First-principles data

HISS gives a two-dimensional (2D) nanosheet of ordered TaWS3.5Se0.5 in Cm (2 layers) (remark: doubtful) an electron affinity of 5.82 eV.
GGA-PBEsol gives the (100) surface of FrK2NbO4 in I-42m (16.2 Å film) (remark: doubtful: the cell isn't fully relaxed) an electron affinity of 2.35 eV.
r2SCAN meta-GGA gives the (110) surface plane of Cs2SiH6 in Fm-3m (8.9 Å film) an electron affinity of 1.66 eV.
r2SCAN meta-GGA predicts that the (100) surface of Cr2MnZnF8 in C2/m (6.8 Å film) (remark: not the ground state) has an electron affinity of 2.91 eV.
r2SCAN meta-GGA gives the (100) surface plane of ordered In0.6Al0.4As0.2Sb0.8 in C2 (14.9 Å film) an electron affinity of 4.00 eV.
DFT-LDA predicts that the (010) surface of CsRbIn2O2 in Cm (7.1 Å film) (remark: doubtful: the cells may differ in a second way, such as a distortion that only some of them made, so their differences needn't come from the stated change) has an electron affinity of 2.26 eV.
PBEsol+D3(BJ) gives a two-dimensional (2D) nanosheet of epsilon-InSe in P-6m2 (1 layer) an electron affinity of 4.43 eV. In experiments on InSe (layered, R3m), the electron affinity is 4.45 eV (few layers).
N12-SX predicts that the v(Hf) (q = 0) defect (site 2 of 2) in a sheet of ZrHf2S4Se2 (36-atom cell) (remark: doubtful) has an electron affinity of 6.57 eV.
DFT-LDA gives the (110) surface plane of TlLiSe2 in I-42d (8.4 Å film) an electron affinity of 4.69 eV.
HSE06 hybrid DFT gives the (110) surface plane of ZrLaTe3 in C2/m (7.8 Å film) an electron affinity of 4.30 eV.
HSE06 hybrid DFT predicts that the (11-20) surface plane of Hf3N4 in R-3m (8.5 Å film) has an electron affinity of 2.05 eV.
r²SCAN+D3(BJ) gives the (101) surface plane of CuCsF3 in P4/mbm (10.0 Å film) an electron affinity of 5.10 eV.
HSE06 hybrid DFT predicts that the (100) surface plane of dreyerite (VBiO4) (3.7 Å film) has an electron affinity of 3.52 eV.
HSE06 hybrid DFT gives the (11-20) surface of LuTlPo2 in R-3m (13.2 Å film) an electron affinity of 3.10 eV.
HSE06 hybrid DFT predicts that the (010) surface of LaMoO4 in C2/c (17.2 Å film) has an electron affinity of 2.99 eV.
SCAN+rVV10 predicts that the (10-10) surface plane of γ-MnSe (3.6 Å film) (remark: not the ground state) has an electron affinity of 3.51 eV.
rev-vdW-DF2 predicts that the (100) surface plane of Na2CN2 in C2/m (9.5 Å film) has an electron affinity of 2.11 eV.
HSE06 hybrid DFT gives the (100) surface plane of ordered Cd0.6Zn0.4Se0.4Te0.6 in Imm2 (8.7 Å film) an electron affinity of 3.64 eV.
GGA-PBEsol predicts that the (11-20) surface plane of MnTlSbI6 in P312 (11.3 Å film) has an electron affinity of 4.24 eV.
HSE06 hybrid DFT predicts that the (100) surface of MgGaNO in Pca21 (14.0 Å film) has an electron affinity of 2.78 eV.
LDA+SOC gives the (11-20) surface of BeHgS2 in R3m (9.3 Å film) an electron affinity of 4.56 eV.
HSE06 hybrid DFT predicts that the (100) surface plane of AgCsS3 in C2/c (11.2 Å film) has an electron affinity of 5.12 eV.
OFR2 predicts that a two-dimensional (2D) nanosheet of As in P-3m1 (2 layers) has an electron affinity of 4.03 eV.
r2SCAN meta-GGA predicts that the (11-20) surface plane of ordered Hg0.2Zn0.8Te in R3m (8.7 Å film) has an electron affinity of 3.62 eV.
revTPSS gives the (100) surface plane of SbAlTe3 in P-1 (8.1 Å film) an electron affinity of 4.05 eV.
LAK gives the (110) surface plane of MgHN in Ama2 (3.5 Å film) an electron affinity of 2.48 eV.
optPBE-vdW gives the (010) surface plane of TiSiO4 in P21/c (8.8 Å film) an electron affinity of 5.69 eV.
DFT-LDA predicts that the (110) surface plane of LiCsSeO4 in F-43m (14.4 Å film) has an electron affinity of 3.11 eV.
PBEsol+D3(BJ) gives the (010) surface plane of ordered Mg0.25Cd0.75S0.25Se0.75 in Cm (10.6 Å film) an electron affinity of 4.26 eV.
HISS gives the (001) surface of IrAsTe in P213 (9.2 Å film) an electron affinity of 4.50 eV.
r²SCAN+D3(BJ) predicts that a sheet of SrBiSe2F in P4/nmm (2 layers) has an electron affinity of 4.72 eV.
r2SCAN meta-GGA predicts that the (010) surface plane of GaIn2Sb3 in Imm2 (13.5 Å film) has an electron affinity of 4.11 eV.